Computed values

- In2AlNAs2 in P-3m1, trigonal: WC volume 17.7 Å³ per atom
- Pb2NbTaO6 in P4/mmm, tetragonal, at 4 GPa: DFT (r2SCAN) volume 13.1 Å³ per atom
- SiGe7 in Cm, monoclinic: GFN1-xTB (tight binding) volume 24.0 Å³ per atom
- NbNiSi3 in Cmmm, orthorhombic: vdW-DF3-opt2 volume 14.4 Å³ per atom
- Au2CdGeS4 in Pmn21, orthorhombic: DFT (PBEsol) volume 22.1 Å³ per atom
- Bi2TaVO8 in P2/c, monoclinic: SevenNet-l3i5+D3(BJ) (machine-learned potential) volume 15.2 Å³ per atom
- Co3Ni in P63/mmc, hexagonal, at 8 GPa: DFT (PBEsol) volume 10.0 Å³ per atom
- KLiSn4Cl10 in I422, tetragonal, at 1.5 GPa: DFT (r2SCAN) volume 25.0 Å³ per atom
- In2GaP2As in Cm, monoclinic: PET-MAD-S 1.6 (machine-learned potential) volume 24.6 Å³ per atom
- Ni5CoCu4Bi2 in Cm, monoclinic: DFT (PBEsol) volume 13.1 Å³ per atom
- NbPtCu4 in F-43m, cubic, +1.2% biaxial strain in the (001) plane: PET-MAD-S 1.6 (machine-learned potential) volume 13.0 Å³ per atom
- perfluoronaphthalene (C10F8), at 1 GPa: rVV10 volume 11.3 Å³ per atom; vs measured: C10F8 (P21/c) at ambient pressure: volume 11.76 Å³/atom (100 K, diffraction)